Computed values

Crystal	Symmetry	Case	Theory	Result	measured
beta-GaSe	P63/mmc	-	r2SCAN+D3(BJ)	computed band gap 1.44 eV	band gap 2.0 eV
wurtzite CdSe	P63mc	(10-10) surface, 7.5 Å film	PBE+D3(BJ)	ionization energy 5.67 eV	CdSe (P63mc): ionisation energy 6.62 eV (photoemission)
ordered Zr0.5Ti0.5Si	P2_1/m	-	r2SCAN+rVV10	formation enthalpy -0.88 eV per atom	-
ZrSnS2Se2	Pm	-	r2SCAN+D3(BJ)	lattice constant a 6.079 Å; lattice parameter b 3.729 Å; c 6.541 Å; density 4.839 g/cm^3; mean NN distance 2.591 Å; lattice parameter β (conventional cell) 91.37 °	-